First-principles data

In experiments on Ba2BiTaO6 (R-3), the band gap is 3.2 eV (film, 40 nm, optical absorption). We ran evGW@r²SCAN on cubic double perovskite Ba<sub>2</sub>BiTaO<sub>6</sub> and found that its calculated E<sub>g</sub> is 4.37 eV. We ran DFT-r2SCAN on PtAg<sub>3</sub> in C2/m, #12 and found that its formation energy from the elements is -0.03 eV/atom. We ran DFT-r2SCAN on ordered Zn<sub>0.75</sub>Cd<sub>0.25</sub>S<sub>0.25</sub>Te<sub>0.75</sub> in Cm, #8 and found that its formation energy from the elements is -0.63 eV/atom. We ran DD-RSH-CAM on ordered Cs<sub>0.5</sub>K<sub>0.5</sub>NaTe in P4mm, #99 (+1.2% biaxial strain parallel to (110)) and found that its calculated E<sub>g</sub>^dir is 3.489 eV. Experiment gives unstrained ZnWO4 (P2/c) a highest zone-centre phonon of 906.9 cm⁻¹ (Raman scattering). When wolframite-type ZnWO<sub>4</sub> (+2.4% strain along the [001] axis, no transverse cell relaxation) is calculated with DFT-PBEsol (remark: without LO-TO splitting), the highest phonon wavenumber at q = 0 (without LO–TO splitting) is 868 cm⁻¹. When TiTaAl<sub>2</sub> in Cmmm, #65 is calculated with DFT-PBEsol, the formation energy from the elements is -0.33 eV/atom. We ran DFT-PBEsol on RbNbSe<sub>3</sub> in Cmc2<sub>1</sub>, #36 (+2% biaxial strain parallel to (001)) and found that its softest optical mode frequency at q = 0 (negative if unstable) is -28.66 cm⁻¹. When MoRu in Pmma, #51 is calculated with HSEsol, the average DOS within approximately ±0.2 eV of the Fermi level is 0.838 states/eV per atom and the average v<sub>F</sub> is 4.355 10⁵ m/s. When YNb<sub>2</sub>B<sub>6</sub> in P6/mmm, #191 is calculated with MACE-MPA-0 (machine-learned potential), the elastic stiffness constant C<sub>44</sub> is 220.9 GPa, the Poisson's ratio ν<sub>H</sub> in the Hill approximation is 0.194, the polycrystalline longitudinal elastic wave velocity v<sub>l</sub> is 9.251 km/s, the transverse wave speed c<sub>T</sub> in a polycrystalline solid is 5.699 km/s and the Debye temperature from elastic wave velocities is 863.6 K. We ran DFT-r2SCAN on Zn<sub>4</sub>OTe<sub>3</sub> in P-43m, #215 (+1.5% biaxial strain parallel to (001)) and found that its density is 5.780 g/cm^3, its mean NN distance is 2.298 Å, its minimum first-shell distance around O is 2.087 Å, its maximum distance from O to its first-shell neighbors is 2.087 Å and its strain perpendicular to the (001) plane is -1.827 %. When tetragonal SrHfO<sub>3</sub> in I4/mcm, #140 (+4.5% biaxial strain parallel to (100)) is calculated with DFT-PBEsol, the E(ε) − E(0) is 52.26 meV/atom and the average in-plane normal stress (+ tensile, − compressive) is 12.77 GPa. We ran DFT-HSE06 on VTa in Cmmm and found that its calculated E<sub>g</sub> is 0.00 eV. We ran HSE12s on ordered Si<sub>0.5</sub>Ge<sub>0.125</sub>Sn<sub>0.375</sub> in P2, #3 (+2.4% axial strain in the [001] direction) and found that its cell volume per atom is 25.7 Å³/atom. We ran rVV10 on MoZr<sub>2</sub>Se<sub>3</sub>Te<sub>3</sub> in Cm, #8 (remark: not the ground state) and found that its softest optical mode frequency at q = 0 (negative if unstable) is 58.50 cm⁻¹. We ran AM05 on Ti<sub>2</sub>PdPtZn<sub>2</sub>In<sub>2</sub> in P-4m2, #115 and found that its cell volume per atom is 16.1 Å³/atom. We ran MACE-MPA-0 (machine-learned potential) on Ta<sub>2</sub>Ru<sub>2</sub>CN<sub>3</sub> in Pmm2, #25 and found that its cell volume per atom is 10.3 Å³/atom. When TaHf2AlB8 in P6/mmm is calculated with PET-OMAD-S (machine-learned potential) (remark: without LO-TO splitting), the highest phonon wavenumber at q = 0 (without LO–TO splitting) is 863 cm⁻¹. We ran rSCAN on Pd<sub>3</sub>PtGe<sub>4</sub> in Pm, #6 and found that its average DOS within approximately ±0.4 eV of the Fermi level is 0.267 states/eV per atom. When TlGaSSe in P6<sub>3</sub>mc, #186 (+1.2% biaxial strain parallel to (0001)) is calculated with rVV10 (remark: without LO-TO splitting), the highest phonon wavenumber at q = 0 (without LO–TO splitting) is 256 cm⁻¹. We ran DFT-PBEsol on Co<sub>2</sub>RhNi<sub>3</sub>Mg<sub>6</sub> in Immm, #71 and found that its softest optical mode frequency at q = 0 (negative if unstable) is 71.92 cm⁻¹. When ordered GeS<sub>0.5</sub>Se<sub>0.25</sub>Te<sub>0.25</sub> in Cm, #8 is calculated with optB86b-vdW, the orientationally averaged effective hole mass (harmonic average) is 0.367 m_0. We ran DFT-HSE06 on Ga<sub>3</sub>AlN<sub>3</sub>As in P3m1, #156 (under +2.4% shear between [1-100] and [11-20]) and found that its average DOS within approximately ±0.2 eV of the Fermi level is 0.048 states/eV per atom, its E(ε) − E(0) is 2.195 meV/atom and its shear component of the stress tensor is 2.126 GPa. We ran DFT-r2SCAN on CaMg<sub>2</sub>S<sub>3</sub> in P-3m1, #164 and found that its cell volume per atom is 19.3 Å³/atom. When NbIrCuAl in F-43m is calculated with PET-OMAD-S (machine-learned potential), the bulk modulus K is 192 GPa. When SnSi<sub>6</sub>C in P-42m, #111 (-1.2% biaxial strain parallel to (001)) is calculated with BLYP, the E(ε) − E(0) is 2.810 meV/atom and the average in-plane normal stress (+ tensile, − compressive) is -1.873 GPa. When GeAsSe in Pnna, #52 is calculated with DFT (LDA), the calculated E<sub>g</sub>^dir is 1.549 eV. When Cs<sub>2</sub>HgSiSe<sub>4</sub> in I-42m, #121 is calculated with BLYP, the cell volume per atom is 36.3 Å³/atom. When Ge7Si in Cm is calculated with DFT (LDA) (remark: without LO-TO splitting), the highest phonon wavenumber at q = 0 (without LO–TO splitting) is 394 cm⁻¹. We ran DFT-PBEsol on YFe<sub>2</sub>Ga<sub>2</sub>C in P4/mmm, #123 (+3% biaxial strain parallel to (001)) and found that its average DOS within approximately ±0.2 eV of the Fermi level is 0.822 states/eV per atom, its E(ε) − E(0) is 28.42 meV/atom and its average in-plane normal stress (+ tensile, − compressive) is 10.62 GPa. We ran DFT (LDA) on Ti2SiGe3 in Amm2 (on the lattice of Mo2SiGe3) and found that its average DOS within approximately ±0.2 eV of the Fermi level is 0.830 states/eV per atom. We ran vdW-DF3-opt2 on InGa<sub>2</sub>Al<sub>3</sub>N<sub>6</sub> in P3m1, #156 and found that its cell volume per atom is 11.7 Å³/atom. When tetragonal MoB (under +2.25% shear between [110] and [001]) is calculated with optB86b-vdW, the average DOS within approximately ±0.2 eV of the Fermi level is 0.343 states/eV per atom, the E(ε) − E(0) is 3.498 meV/atom and the shear component of the stress tensor is 4.832 GPa.